1. Mn₄GeS₈ (space group F222, orthorhombic): r2SCAN magnetic moment per atom 0.00 Bohr magnetons per atom
2. cryolite-type Na₃TiF₆: r2SCAN+U calculated density 3.04 g/cc, E_compound − E_competing phases -18 meV/atom
3. FrBa₂BiAt₂ (space group P3̄m1, trigonal): r2SCAN+rVV10 volume 51.8 Å3/atom
4. Ni₃O₄ (space group Cmmm, orthorhombic): r2SCAN+U+rVV10 formation energy from the elements -1.04 eV atom⁻¹
5. MgAlO(OH)₃ (space group Pm, monoclinic): r2SCAN+rVV10 calculated density 3.04 g/cc, E_compound − E_competing phases 83 meV/atom, atomization energy per atom 4.77 eV atom⁻¹
6. titanium(III) chloride (space group C2/m, monoclinic): r2SCAN+rVV10 calculated density 2.76 g/cc, E_compound − E_competing phases 32 meV/atom, atomization energy per atom 4.17 eV atom⁻¹ [experiment: TiCl3 (hexagonal): density 2.64 g/cm³ (298 K); TiCl3 (phase not stated): cohesive energy 3.93 eV per atom (heats of formation)]
7. vacancy-ordered double perovskite rubidium hexachlorohafnate (space group Fm3̄m, cubic): r2SCAN shear modulus 8 GPa, modulus of elasticity 19 GPa
8. NaPdF₄ (space group P2₁/c, monoclinic): r2SCAN calculated density 4.19 g/cc, E_compound − E_competing phases 10 meV/atom, atomization energy per atom 3.48 eV atom⁻¹
9. LiYSn (space group P6₃mc, hexagonal): HSE06 theoretical band-gap energy 0.00 eV
10. Rb₂PbZnBr₆ (space group C2/m, monoclinic): HSE06 theoretical band-gap energy 3.54 eV
11. manganese orthostannate spinel: r2SCAN+U volume 12.4 Å3/atom
12. sulvanite Cu₃VS₄: r2SCAN ion-clamped dielectric constant (r²SCAN) 7.00
13. Li3AlP2 (space group Ibam): r2SCAN ion-clamped dielectric constant (r²SCAN) 6.21
14. Ca₃MoP₃ (space group R3̄, rhombohedral): r2SCAN magnetic moment per atom 0.00 Bohr magnetons per atom
15. Cs9Ni8O17 (space group P1): r2SCAN calculated density 4.27 g/cc, E_compound − E_competing phases 48 meV/atom, atomization energy per atom 3.97 eV atom⁻¹, electronic density of states at the Fermi level N(EF) 0.14 per eV per atom
16. Ag₂NiO₂ (space group R3̄m, rhombohedral): PBEsol (remark: the magnetic order is undecided) maximum local magnetic moment 0.34 μB, net magnetization 0.09 T, magnitude of the spin polarisation of the Fermi-level density of states 51 %, FM stabilisation energy against the most favourable competing order 0.0 meV per magnetic atom
17. YCrIrO₆ (space group P3̄1c, trigonal): the learned potential PET-OMATPES, at its own relaxed structure and not DFT's MLIP-relaxed volume 12.00 Å3/atom, formation energy from a machine learning potential at its own optimized geometries -2.100 eV atom⁻¹, energy relative to competing phases from a machine-learning potential at its own optimized geometries 90 meV/atom
18. MoRhSi (space group Pnma, orthorhombic), non-spin-polarized: r2SCAN shear modulus 96 GPa, modulus of elasticity 256 GPa
19. potassium hexafluororhodate(IV) (space group P3̄m1, trigonal): HSE06 theoretical direct band gap 2.36 eV
20. Rb₂MgCrF₆ (space group P4/mmm, tetragonal): r2SCAN+U formation energy from the elements -3.20 eV atom⁻¹
21. Na₂Co₂S₂Cl (space group I4/mmm, tetragonal): r2SCAN+rVV10 volume 17.9 Å3/atom
22. L11 CoPt: PBE volume 13.6 Å3/atom [experiment: CoPt (P4/mmm): volume 13.34 Å³/atom (diffraction)]
23. LiCu2CoO4 (space group P2/m): r2SCAN+U formation energy from the elements -1.17 eV atom⁻¹
24. Li₃MnFe₄O₈ (space group P4̄2m, tetragonal): r2SCAN calculated density 4.83 g/cc, atomization energy per atom 4.91 eV atom⁻¹, electronic density of states at the Fermi level N(EF) 0.34 per eV per atom
25. NaYThS₄ (space group I2₁2₁2₁, orthorhombic), non-spin-polarized: r2SCAN formation energy from the elements -2.15 eV atom⁻¹
26. Ni₂RuSe₆ (space group Pbca, orthorhombic): r2SCAN magnetic moment per atom 0.00 Bohr magnetons per atom
27. CaScAs₂ (space group R3̄m, rhombohedral), non-spin-polarized: r2SCAN bulk elastic modulus 66 GPa
28. C15 HfNi₂ (space group Fd3̄m, cubic): r2SCAN magnetic moment per atom 0.00 Bohr magnetons per atom
29. CsAuTe (space group Cmcm, orthorhombic): HSE06 with spin-orbit coupling theoretical band-gap energy 2.42 eV
30. BaMgZn₄P₄ (space group P3̄m1, trigonal): r2SCAN magnetic moment per atom 0.00 Bohr magnetons per atom
31. diindium tritelluride (space group Cc, monoclinic): HSE06 theoretical band-gap energy 1.31 eV [experiment: In2Te3 (sphalerite, high-temperature, F-43m): band gap 1.0 eV (298 K, approximate)]
32. Lu2TeO6 (space group P-31c): PBE volume 13.5 Å3/atom